Formula  Space group  Case  Functional  Remark  Calculated energy gap [eV]  experiment
boron monoselenide  Fmm2, no. 42  two-dimensional crystal, 3 layers  HSE06+D3  -  3.13  -
KSnBr3  Cmcm  (100) surface, 8.6 Å film  HISS  -  3.13  -
Br1 Cl2 Tl1  Cm, no. 8  two-dimensional crystal, 1 layer  HSE06+D3  -  3.31  -
TiW2CrN2  P4mm  -  r2SCAN  -  0.00  -
La1 Si1 Zn1(100)  I4̄m2, no. 119  8.5 Å film  LDA  doubtful: so small a gap may close between the k-points  0.05  -
Cr1 Ir3(311)  Pm3̄m, no. 221  3.4 Å film  PBEsol  -  0.00  -
CdI2  P-3m1  -  HSE03  -  3.09  CdI2 (P63mc): band gap = 3.47 eV (an indirect gap, at an unstated temperature, from the absorption edge)
Pd3 Ti1(100)  I4/mmm, no. 139  5.8 Å film  HSE06  -  0.00  -
Ga5 N6 Sc1  C2/m, no. 12  -  M05  -  3.73  -
NaLiSeO4  I-4  (100) surface, 10.5 Å film  HSEsol  -  5.87  -
Ag2 Ge1 Si1 Sr1  I4mm, no. 107  -  vdW-DF2  -  0.00  -
C1 Cl1 Gd2  R3̄m, no. 166  -  HSE06  -  0.00  -
Mo2 V1(001)  I4/mmm, no. 139  9.2 Å film  PBEsol  -  0.00  -
SrZn2AlSi  I4mm  (100) surface, 4.2 Å film  HSE06  -  0.00  -
Ir5 Sc4 Y1(101)  P4/mmm, no. 123  9.5 Å film  LDA  -  0.00  -
Cu2 Ga1 Ni1 Sc4(112̄0)  R3̄m, no. 166  9.1 Å film  HSE06  -  0.00  -